Calculated properties

Formula & Space group & Case & Functional & Remark & Calculated energy band gap [eV] & measured \\
\hline
W$_2$Mo$_2$SSe$_7$ & P3m1, No. 156 & - & r2SCAN+rVV10 & - & 0.62 & - \\
Sn$_2$TaSe$_4$Te$_2$ & C2/m, No. 12 & biaxially strained by -0.5% in the (001) plane & HSE06+D3(BJ) & - & 0.00 & - \\
BaCaAg$_2$P$_2$ & P$\bar{3}$m1, No. 164 & - & evGW0@r2SCAN & - & 0.27 & - \\
SbS$_2$ & C2/m, No. 12 & +1% biaxial strain in (001), no Poisson relaxation & DD-r2SCANH & - & 1.40 & - \\
Hf$_6$NiGe$_2$ & P$\bar{6}$2m, No. 189 & +1% [0001] uniaxial strain, lateral dimensions fixed & PBEsol & - & 0.00 & - \\
MgCdSn2As4 & I-4 & - & HISS & - & 1.20 & - \\
NbNO & C2/m, No. 12 & - & HSE06 & - & 2.68 & NbNO (P21/c): band gap = 2.1 eV (film) \\
In$_5$As$_4$Sb & I$\bar{4}$m2, No. 119 & +2.4% [001] uniaxial strain, lateral dimensions fixed & r²SCAN & - & 0.00 & - \\
BiScSeTe$_2$ & R$\bar{3}$m, No. 166 & - & optB88-vdW & - & 0.86 & - \\
InGa$_2$AlSb$_4$ & I$\bar{4}$, No. 82 & - & LDA & doubtful: the gap is so narrow that the bands may be crossed or inverted & 0.07 & - \\
CO$_2$ & P4$_2$/mnm, No. 136 & at 6 GPa & HSE06+D3 & - & 8.55 & - \\
ZrSeTe & P$\bar{3}$m1, No. 164 & - & HSE06+D3(BJ) & - & 0.00 & - \\
2H-SiC & P63mc & +1.6% uniaxial strain along [1-100] & HSE06 & - & 3.23 & unstrained SiC (2H, P63mc): band gap = 3.2 eV \\
ScZrTi$_2$Sb$_2$ & I4mm, No. 107 & - & r2SCAN+SOC & - & 0.00 & - \\
RbLiSO$_4$ & F$\bar{4}$3m, No. 216 & at the lattice parameters of CsLiSO$_4$ & HSE06 & - & 6.62 & - \\
CaTlSbBr$_2$Cl$_4$ & C2, No. 5 & uniaxial strain ε = -1.5% along [001] & DD-r2SCANH & - & 4.69 & - \\